Calculated properties

MACE-MPA-0 (machine-learned potential) gives HfO8Sr2Zr2 (space group C2/m) a volume per atom of 15.7 Å^3/atom.
rigid-ion Morse (force field) predicts that GeO5Sr3 (space group P-43m) (external pressure of 10 GPa) has a volume per atom of 15.6 Å^3/atom.
HISS+SOC gives Cl6CsI (space group R-3m) a calculated E_gap of 2.61 eV.
DFT-HSE06 gives Co2NbSi2 (space group I4/mmm) a volume per atom of 12.4 Å^3/atom.
WC predicts that Br2ClILi4 (space group I-4) has a volume per atom of 25.5 Å^3/atom.
PET-OMat-S+D3(BJ) (machine-learned potential) gives Cs2F5MoO (space group I4mm) (ε_biax = -1.2% in the (001) plane) a minimum optical phonon frequency ω_min at the Γ point (imaginary modes negative) of 51.73 cm-1.
vdW-DF3-opt2 gives AuRuScZr (space group P4mm) (with the lattice vectors of ScZrRuRh) an electronic density of states near the Fermi level (within about 0.2 eV) of 0.665 states/eV per atom.
DFT-PBEsol predicts that ilmenite-type O3TiZn (space group R-3) has a minimum optical phonon frequency ω_min at the Γ point (imaginary modes negative) of 138.5 cm-1, a κl,avg (300 K) of 5.959 W m-1 K-1, a lattice contribution to the thermal conductivity normal to the c axis at room temperature of 6.319 W m-1 K-1, a c-axis component of the lattice thermal conductivity tensor at room temperature of 5.240 W m-1 K-1 and an orientation-averaged phonon thermal conductivity at room temperature for isotopically pure material of 6.008 W m-1 K-1.
DFT-r2SCAN gives GeMgN2 (space group R3m) (under uniaxial strain of -0.5% in the [0001] direction) a minimum optical phonon frequency ω_min at the Γ point (imaginary modes negative) of 162.3 cm-1, a κl,avg (300 K) of 55.86 W m-1 K-1, a lattice contribution to the thermal conductivity normal to the c axis at room temperature of 62.67 W m-1 K-1, a c-axis component of the lattice thermal conductivity tensor at room temperature of 42.23 W m-1 K-1 and an orientation-averaged phonon thermal conductivity at room temperature for isotopically pure material of 63.62 W m-1 K-1.
DFT (LDA) gives AgGaSSe (space group C2/m) (with the lattice vectors of InGaSSe) an electronic density of states near the Fermi level (within about 0.2 eV) of 0.500 states/eV per atom.
DFT-HSE06 predicts that Ti2SbP (space group P63/mmc) has a formation enthalpy of -1.03 eV per atom.
DFT-r2SCAN predicts that half-Heusler AsCoZr (ε_biax = +2.4% in the (001) plane) has a volume per atom of 16.8 Å^3/atom.
MACE-MPA-0 (machine-learned potential) gives MnFe2Co3 (space group P4/mmm) (+1.2% biaxial strain in the (110) plane) an energy difference ΔE with respect to the unstrained lattice of 4.107 meV atom⁻¹ and a direction-averaged in-plane stress σip (positive for tension) of 4.556 GPa.
Measurements on MnO2 (lambda, delithiated spinel, Fd-3m) at ambient pressure find a highest zone-centre phonon of 640 cm⁻¹ (powder, ex situ Raman mapping). DFT-HSE06 gives MnO2 (space group Pnnm) (external pressure of 4.5 GPa) (remark: doubtful; without LO-TO splitting) a top zone-centre optical mode of 840 cm-1.
DFT (LDA) predicts that Pb3SSe2 (space group C2/c) (remark: without LO-TO splitting) has a top zone-centre optical mode of 189 cm-1.
DFT-PBEsol predicts that GeMgSe2 (space group R-3m) (remark: without LO-TO splitting) has a top zone-centre optical mode of 243 cm-1.